DFT results

r2SCAN0 predicts that MgO (magnesium oxide) has a calculated bandgap energy of 8.11 eV. When it is measured, the band gap is 7.67 eV (rocksalt, direct). hybrid DFT (HSE06) gives Ba₂SiSe₄ (space group #11) a calculated bandgap energy of 3.25 eV. hybrid DFT (HSE06) predicts that CdLi₂GeS₄ (space group #31) has a calculated bandgap energy of 3.51 eV. Experimentally, it has a band gap of 3.1 eV (powder, diffuse reflectance). hybrid DFT (HSE06) gives SrBrCl (space group F-43m) a calculated bandgap energy of 5.93 eV. hybrid DFT (HSE06) predicts that perovskite yttrium scandate has a calculated bandgap energy of 6.33 eV. In experiments on YScO3 (amorphous), the band gap is 6.0 eV (film). DFT (r2SCAN) predicts that Cu₂IrSc₃ (space group #164) has a calculated bandgap energy of 0.00 eV. DD-r2SCANH with spin-orbit coupling gives Sc2GeTe4 (space group C2/m) a calculated bandgap energy of 1.20 eV. DD-RSH-CAM predicts that CaLi₄P₂ (space group #166) has a calculated bandgap energy of 2.03 eV. DD-r2SCANH with spin-orbit coupling gives Mo₃Bi₁₀O₂₄ (space group #5) a calculated bandgap energy of 4.21 eV. hybrid DFT (HSE06) predicts that ordered Cd₀.₁₂₅Zn₀.₈₇₅O (space group #8) has a calculated bandgap energy of 2.22 eV. hybrid DFT (HSE06) gives VCa₅O₆ (space group #12) a calculated bandgap energy of 3.16 eV. hybrid DFT (HSE06) predicts that PdK₂As₂ (space group #63) has a calculated bandgap energy of 1.53 eV. an optimally tuned hybrid with spin-orbit coupling predicts that ordered Cd₀.₇₅Zn₀.₂₅S (space group #215) has a calculated bandgap energy of 2.87 eV. DD-r2SCANH with spin-orbit coupling predicts that GaRbTe₂ (space group #140) has a calculated bandgap energy of 1.63 eV. an optimally tuned hybrid with spin-orbit coupling gives stannite-type InZn₂CuS₄ a calculated bandgap energy of 2.35 eV. DFT (r2SCAN) gives TiZrC (space group #12) a calculated bandgap energy of 0.00 eV. an optimally tuned hybrid with spin-orbit coupling predicts that CdGe₂O₅ (space group #2) has a calculated bandgap energy of 4.40 eV. PBE0 predicts that alpha-gallium oxide has a calculated bandgap energy of 5.36 eV. Measurements on it find a band gap of 5.1 eV (α, corundum). hybrid DFT (HSE06) gives ordered Hg₀.₂Cd₀.₈S (space group #82) a calculated bandgap energy of 1.77 eV. r2SCAN+U predicts that Cu₂₀O₄₀As₇Se (space group #1) has a calculated bandgap energy of 0.00 eV. r2SCANh gives ordered SnTe₀.₀₆₂₅S₁.₉₃₇₅ (space group #160) a calculated bandgap energy of 1.71 eV. hybrid DFT (HSE06) gives SnIn₂ZnO₆ (space group #73) a calculated bandgap energy of 2.65 eV. PBE0 gives PbBa₁₅O₄F₂₄ (space group #8) a calculated bandgap energy of 5.92 eV. DFT (r2SCAN) predicts that ZnPt₁₁Ge₂₄ (space group #10) has a calculated bandgap energy of 0.00 eV.